DFT results

Mo3Pt4Co [Cmm2, orthorhombic] was studied in DFT-HSE06 (remark: without LO-TO splitting), where its highest phonon wavenumber at q = 0 (without LO–TO splitting) equals 237 cm^-1.
SrPtZnAs2 [I-4m2, tetragonal] was studied in PET-MAD-S 1.6 (machine-learned potential) (remark: without LO-TO splitting), where its highest phonon wavenumber at q = 0 (without LO–TO splitting) equals 182 cm^-1.
Experimentally, CS2 (Cmce) has a highest zone-centre phonon of 1530 cm⁻¹ (ATR infrared). Within BEEF-vdW, carbon disulfide [Cmce, orthorhombic] (remark: without LO-TO splitting) is found to have a highest phonon wavenumber at q = 0 (without LO–TO splitting) of 1537 cm^-1.
Fe4Co5 [I4/mmm, tetragonal] was studied in MEAM (force field) (remark: without LO-TO splitting), where its highest phonon wavenumber at q = 0 (without LO–TO splitting) equals 294 cm^-1.
Within PET-OMat-S (machine-learned potential), BaAu3Ni2 [P6/mmm] (remark: without LO-TO splitting) is found to have a highest phonon wavenumber at q = 0 (without LO–TO splitting) of 220 cm^-1.
FeNi6Zn [P4/mmm, tetragonal] was studied in MACE-MPA-0 (machine-learned potential) (remark: without LO-TO splitting), where its highest phonon wavenumber at q = 0 (without LO–TO splitting) equals 266 cm^-1.
Fe7Co5PdNi [P4mm, tetragonal] was studied in EAM (force field) (remark: doubtful: it relaxed to a cell whose proportions differ from the given one's by over 8%; without LO-TO splitting), where its highest phonon wavenumber at q = 0 (without LO–TO splitting) equals 284 cm^-1.
Within MACE-MPA-0 (machine-learned potential), Ge9Si2C [P3m1, trigonal] (remark: without LO-TO splitting) is found to have a highest phonon wavenumber at q = 0 (without LO–TO splitting) of 471 cm^-1.
Within PET-OMat-S (machine-learned potential), CsRbMg2SbP [P-3m1, trigonal] (remark: without LO-TO splitting) is found to have a highest phonon wavenumber at q = 0 (without LO–TO splitting) of 313 cm^-1.
HfCr6P4 [P-6m2, hexagonal] was studied in DFT-HSE06 (remark: without LO-TO splitting), where its highest phonon wavenumber at q = 0 (without LO–TO splitting) equals 473 cm^-1.
Within MACE-MPA-0 (machine-learned potential), CdCuAs [I41md, tetragonal] (remark: without LO-TO splitting) is found to have a highest phonon wavenumber at q = 0 (without LO–TO splitting) of 211 cm^-1.
Within MACE-MPA-0 (machine-learned potential), Mo2Al3 [I4/mmm] (remark: without LO-TO splitting) is found to have a highest phonon wavenumber at q = 0 (without LO–TO splitting) of 325 cm^-1.
Within PET-OMat-S (machine-learned potential), TiRuO3 [R-3m] (remark: without LO-TO splitting) is found to have a highest phonon wavenumber at q = 0 (without LO–TO splitting) of 730 cm^-1.
Within rVV10, C6H3F3 [C2/c] (at 4.5 GPa) (remark: without LO-TO splitting) is found to have a highest phonon wavenumber at q = 0 (without LO–TO splitting) of 3218 cm^-1.
Within DFT-PBEsol, CsRbCdFeH6 [P3m1, trigonal] (remark: without LO-TO splitting) is found to have a highest phonon wavenumber at q = 0 (without LO–TO splitting) of 1679 cm^-1.
Cd4HgZnTe6 [P3m1] was studied in SG4 (remark: without LO-TO splitting), where its highest phonon wavenumber at q = 0 (without LO–TO splitting) equals 182 cm^-1.
Within DFT-PBEsol, SrAg2Te2 [I4/mmm, tetragonal] (remark: without LO-TO splitting) is found to have a highest phonon wavenumber at q = 0 (without LO–TO splitting) of 133 cm^-1.
Na2HI [P4/mmm, tetragonal] was studied in PBEsol+D3 (remark: without LO-TO splitting), where its highest phonon wavenumber at q = 0 (without LO–TO splitting) equals 341 cm^-1.
MgMnTeO6 [P312, trigonal] was studied in PET-OMat-S (machine-learned potential) (remark: not the ground state; without LO-TO splitting), where its highest phonon wavenumber at q = 0 (without LO–TO splitting) equals 658 cm^-1.
Mg3In2Ga3 [Immm, orthorhombic] was studied in PET-OMAD-S (machine-learned potential) (remark: without LO-TO splitting), where its highest phonon wavenumber at q = 0 (without LO–TO splitting) equals 244 cm^-1.
monoclinic cadmium metasilicate (uniaxially strained by +2% along [010]) was studied in DFT-r2SCAN (remark: without LO-TO splitting), where its highest phonon wavenumber at q = 0 (without LO–TO splitting) equals 1106 cm^-1.
CoMn3 [P4/nmm, tetragonal] was studied in DFT-PBEsol (remark: doubtful; without LO-TO splitting), where its highest phonon wavenumber at q = 0 (without LO–TO splitting) equals 289 cm^-1.
Within DFT-PBEsol, Mg3Y4Fe2 [P2/m, monoclinic] (remark: without LO-TO splitting) is found to have a highest phonon wavenumber at q = 0 (without LO–TO splitting) of 291 cm^-1.
Within N12, Ba2SrCaTe4 [P2/m, monoclinic] (remark: without LO-TO splitting) is found to have a highest phonon wavenumber at q = 0 (without LO–TO splitting) of 158 cm^-1.
Li2NiIn [F-43m, cubic] was studied in PET-OMat-S (machine-learned potential) (remark: without LO-TO splitting), where its highest phonon wavenumber at q = 0 (without LO–TO splitting) equals 403 cm^-1.
Within MACE-MPA-0 (machine-learned potential), Nb2Co3Al3 [P4mm, tetragonal] (remark: without LO-TO splitting) is found to have a highest phonon wavenumber at q = 0 (without LO–TO splitting) of 339 cm^-1.
MnFe5Cd4 [P4/mmm] was studied in DFT-PBEsol (remark: doubtful; without LO-TO splitting), where its highest phonon wavenumber at q = 0 (without LO–TO splitting) equals 231 cm^-1.
Within AM05, Cu6GaSb [Pmm2, orthorhombic] (remark: without LO-TO splitting) is found to have a highest phonon wavenumber at q = 0 (without LO–TO splitting) of 243 cm^-1.
Within PET-OMat-S (machine-learned potential), LaVMnP2 [I-4m2] (remark: without LO-TO splitting) is found to have a highest phonon wavenumber at q = 0 (without LO–TO splitting) of 372 cm^-1.
Experimentally, BiSeI (Pnma) has a highest zone-centre phonon of 181 cm⁻¹ (film, Raman). Within SevenNet-l3i5+D3(BJ) (machine-learned potential), bismuth selenoiodide [P21/m, monoclinic] (remark: without LO-TO splitting) is found to have a highest phonon wavenumber at q = 0 (without LO–TO splitting) of 168 cm^-1.
CaPdCu [Imma, orthorhombic] was studied in DFT-PBEsol (remark: without LO-TO splitting), where its highest phonon wavenumber at q = 0 (without LO–TO splitting) equals 241 cm^-1.
Within DFT (LDA), NiSi2 [Fm-3m] (remark: without LO-TO splitting) is found to have a highest phonon wavenumber at q = 0 (without LO–TO splitting) of 335 cm^-1.